{"formula": "monoclinic Ca2Sb2O5", "sg": "P21/m", "xc": "r2SCAN", "net moment [μB/atom]": 0.00}
{"formula": "tetragonal UCoGa5", "sg": "P4/mmm", "xc": "r2SCAN", "energy of formation [eV/atom]": -0.38}
{"formula": "monoclinic HfGe2F8", "sg": "C2/m", "case": "(001)-oriented surface", "xc": "r2SCAN+rVV10", "ionization energy [eV]": 7.36}
{"formula": "NiPt2Cu", "sg": "P4/mmm", "xc": "r2SCAN", "bulk modulus [GPa]": 223}
{"formula": "TiO2", "sg": "C2/m", "measured": "TiO2 (phase not stated): bulk modulus = 208 GPa", "xc": "r2SCAN", "bulk modulus [GPa]": 196}
{"formula": "tetragonal Zr3Ir", "sg": "P42/nbc", "measured": "Zr3Ir (I-42m): volume = 20.59 Å³/atom (diffraction)", "xc": "a learned potential, on a structure that the potential relaxed and DFT didn't", "volume by a learned potential, on a structure that it relaxed and DFT didn't [Å³ per atom]": 20.37, "formation energy by a learned potential, on a structure that it relaxed and DFT didn't [eV per atom]": -0.531, "energy above rivals by a learned potential, on a structure that it relaxed and DFT didn't [meV per atom]": -9}
{"formula": "triclinic GdBi15Te15Se16S", "sg": "P1", "xc": "HSE06", "theoretical band gap [eV]": 0.42}
{"formula": "CsNbTe3", "sg": "P63/mmc", "xc": "r2SCAN+rVV10", "net moment [μB/atom]": 0.00}
{"formula": "triclinic Sr9Bi2Te6", "sg": "P-1", "xc": "r2SCAN+rVV10", "energy of formation [eV/atom]": -1.74}
{"formula": "tetragonal Na14Tl", "sg": "P42/mnm", "case": "(201)-oriented surface", "xc": "r2SCAN", "work function [eV]": 2.62}
{"formula": "rhombohedral Sr2Ir5Ga2", "sg": "R-3m", "case": "(10-11)-oriented surface", "xc": "r2SCAN", "remark": "on (10−11), next to Ir and Sr", "barrier to splitting adsorbed N2 in r2SCAN [eV]": 1.59, "transition-state energy for splitting N2 in r2SCAN [eV]": -0.60, "energy of N2's fragments side by side in r2SCAN [eV]": -1.89}
{"formula": "rhombohedral Yb4ZrN4", "sg": "R-3m", "case": "(0001)-oriented surface", "xc": "r2SCAN", "surface energy [J/m2]": 0.74}
{"formula": "γ′-V2O5", "sg": "Pnma", "case": "(100) surface", "xc": "r2SCAN", "surface energy [J/m2]": 0.25}
{"formula": "trigonal ZrTi2N3", "sg": "P-3m1", "xc": "r2SCAN", "shear modulus [GPa]": 179, "Young's modulus [GPa]": 442}
{"formula": "cubic perovskite CsCdBr3", "sg": "Pm-3m", "xc": "r2SCAN+rVV10", "bulk modulus [GPa]": 32}
{"formula": "Cr2GeSb4O13", "sg": "Cc", "xc": "r2SCAN+U", "volume [Å³/atom]": 12.0}